With r²SCAN, we obtain for monoclinic GaAl₂N₂P (Cm, no. 8) (under biaxial strain of -1.2% in the (100) plane) a lattice constant a of 11.16 Å, a cell length b of 3.319 Å, a c-axis length of 4.678 Å, a theoretical density of 3.837 g/cm^3, a mean distance to the closest neighbouring atom of 1.974 Å and a minimum distance from Ga to its nearest neighbors of 1.980 Å.
Calculations on La4Ge2Br3Cl (Cm) with PET-MAD-S 1.6+D3(BJ) (machine-learned potential) yield a mean atomic volume of 32.0 Å³/atom.
Calculations on monoclinic Sc₂O₃ (C2/m, no. 12) (using the Ga₂O₃ cell parameters) with DD-RSH-CAM (remark: doubtful: a control may not isolate what it is meant to, or may not be quite as described) yield a calculated band gap E_g of 6.24 eV. Experiment gives unstrained Sc2O3 (Ia-3) a band gap of 5.7 eV.
Calculations on Zn6S3TeSe2 (C2) with LDA (remark: doubtful: it includes the strain energy of another functional's geometry) yield a heat of formation of -0.69 eV/atom.
With r²SCAN, we obtain for tetragonal MgFeNi₂C (P4/mmm, no. 123) (-1.5% [100] uniaxial strain) a magnetization M of 0.39 μB/atom.
With mBEEF, we obtain for tetragonal PbNb₂GaSb₂ (P4̄m2, no. 115) a mean atomic volume of 20.4 Å³/atom.
Calculations on trigonal SnGe₆Si (P3m1, no. 156) with r²SCAN yield a heat of formation of 0.06 eV/atom.
With r²SCAN, we obtain for cubic Rh₇Ga (Fm3̄m, no. 225) (remark: doubtful) a near-Fermi-level density of states (DOS, window half-width ≈ 0.2 eV) of 1.043 states/eV per atom.
With MACE-MPA-0 (machine-learned potential), we obtain for tetragonal HfZr₃Nb₄N₄ (I4mm, no. 107) an elastic stiffness constant C44 of 68.37 GPa, a ν_VRH of 0.320, a speed of sound (longitudinal, polycrystalline) of 6.420 km/s, a shear sound speed (polycrystalline) of 3.301 km/s and a θ_D^el of 453.8 K.
Calculations on tetragonal Y₃HfCu₂ (P4/mmm, no. 123) with PBEsol yield a B_0 of 75 GPa.
Calculations on monoclinic In₂SeS (P2/m, no. 10) with LDA (remark: doubtful: it relaxed to a cell whose proportions differ from the given one's by over 8%) yield an electron effective mass of 0.26 m₀.
With PBEsol, we obtain for orthorhombic WAlO₄ (Cmmm, no. 65) (under biaxial strain of +2.4% in the (010) plane) a lowest optical phonon frequency at Γ (imaginary shown as negative) of 131.4 cm^-1.
With PBEsol, we obtain for rhombohedral TeSeO₆ (R3̄, no. 148) (+2.4% [0001] uniaxial strain) (remark: doubtful) a low-frequency dielectric constant of 20.6.
Calculations on monoclinic LaS₂ (C2/m, no. 12) with LDA yield a mean atomic volume of 24.3 Å³/atom. When LaS2 (Pnma) is measured, the volume is 22.93 Å³/atom (diffraction).
With HSE06, we obtain for cubic CaLaPdAu (F4̄3m, no. 216) a mean atomic volume of 24.6 Å³/atom.
Calculations on WRu3 (P63/mmc) with r²SCAN (remark: without LO-TO splitting) yield an ω_max(Γ) of 250 cm^-1.